{"compound": "Cs3AlF6", "space_group": "Fm-3m", "method": "HSE06, of the electrons alone, at long wavelengths", "Δn": 0.000, "refraction index": 1.460}
{"compound": "manganosite (manganous oxide)", "method": "a learned potential, quasi-harmonic to first order, on a structure that the potential relaxed and DFT didn't", "average linear thermal expansion coefficient at 300 K (machine-learning potential) [×10⁻⁶ K⁻¹]": 11.6, "mean αL (ML potential, 300–1000 K) [×10⁻⁶ K⁻¹]": 13.0, "Grüneisen γ (300 K, ML potential)": 1.71, "MLIP-predicted isochoric thermal pressure coefficient at 300 K [MPa/K]": 5.53, "a-axis CTE at 300 K (MLIP) [×10⁻⁶ K⁻¹]": 11.6, "αb (300 K, MLIP) [×10⁻⁶ K⁻¹]": 11.6, "experiment": "linear thermal expansion coefficient 13.5 10⁻⁶/K (298 to 1273 K), Grüneisen parameter 1.51 (350 K), linear thermal expansion coefficient 13 10⁻⁶/K"}
{"compound": "BaSrTe2S6", "space_group": "R3", "method": "r2SCAN", "E_f [eV atom⁻¹]": -0.99}
{"compound": "CsZn3PI4", "space_group": "P3m1", "method": "r2SCAN+rVV10", "theoretical bandgap energy [eV]": 2.69}
{"compound": "BaPdTe2", "space_group": "Cmcm", "method": "optB86b-vdW", "density [g cm⁻³]": 6.23, "total density of states (TDOS) at EF [per eV per atom]": 0.085}
{"compound": "ScTiAl6", "space_group": "Fm-3m", "method": "linear response in PBEsol", "λ": 0.25}
{"compound": "TaNbO5", "space_group": "Cc", "method": "r2SCAN+D4", "theoretical bandgap energy [eV]": 3.31}
{"compound": "layered perovskite strontium pyroniobate", "space_group": "Cmc21", "method": "a switching path (energies and Berry phases in LDA)", "ideal polarisation reversal field [MV/cm]": 2.3}
{"compound": "CsTaMoO6", "space_group": "Ima2", "method": "r2SCAN", "net spin moment [μB/atom]": 0.00}
{"compound": "TiCo2P6", "space_group": "P21/c", "method": "PBEsol", "E_f [eV atom⁻¹]": -0.54}
{"compound": "barium metaborate", "space_group": "C2/c", "method": "r2SCAN", "net spin moment [μB/atom]": 0.00}
{"compound": "Mg3Ga4Se6S3", "space_group": "P-3m1", "method": "HSE06", "theoretical bandgap energy [eV]": 1.46}
{"compound": "GaCrO3", "space_group": "R3c", "system": "transition: Curie", "method": "r2SCAN+U+rVV10 fit to orders", "Curie–Weiss temperature ΘCW from exchange parameters fitted to magnetic orderings [K]": 81, "magnon bandwidth from energy mapping [meV]": 31, "spin-wave stiffness D from energy mapping [meV Å²]": 26}
{"compound": "D1a WNi4", "method": "PBEsol", "room-temperature resistivity [μΩ·cm]": 26.6}
{"compound": "TlVOF4", "space_group": "P4", "method": "r2SCAN", "density [g cm⁻³]": 4.97, "energy relative to the most stable decomposition products [meV atom⁻¹]": 18, "cohesive energy of the solid [eV atom⁻¹]": 4.57}
{"compound": "LaNiP", "space_group": "P63/mmc", "method": "r2SCAN", "E_f [eV atom⁻¹]": -1.26}
{"compound": "BaSrMg4N4", "space_group": "P-3m1", "method": "r2SCAN", "E_f [eV atom⁻¹]": -0.81}
{"compound": "CsNb9S18", "space_group": "P-6m2", "method": "PBEsol", "E_f [eV atom⁻¹]": -1.19}
{"compound": "rubidium azide", "space_group": "C2/m", "method": "r2SCAN", "theoretical bandgap energy [eV]": 4.63}
{"compound": "2H-cadmium diiodide", "space_group": "P-3m1", "method": "r2SCAN", "net spin moment [μB/atom]": 0.00}
{"compound": "Sr2Cu2I", "space_group": "P-6m2", "method": "r2SCAN", "density [g cm⁻³]": 4.88, "energy relative to the most stable decomposition products [meV atom⁻¹]": -34, "cohesive energy of the solid [eV atom⁻¹]": 3.20, "total density of states (TDOS) at EF [per eV per atom]": 0.44}
{"compound": "wurtzite indium monophosphide", "method": "HSE06", "V/N [Å³ per atom]": 25.7, "experiment": "InP (F-43m): volume 25.41 Å³/atom (diffraction)"}
{"compound": "KLi2ThP2", "space_group": "P-3m1", "method": "r2SCAN+rVV10", "E_f [eV atom⁻¹]": -0.95}
{"compound": "Sr3W2O9", "space_group": "R-3c", "method": "r2SCAN", "net spin moment [μB/atom]": 0.00}